At the DFT-PBEsol level, Cu2ZnSnS4 (I-42m, no. 121) shows a volume of 19.4 Å³ per atom. Measurements on Cu2ZnSnS4 (I-4) find a volume of 20.02 Å³/atom (293 K, diffraction).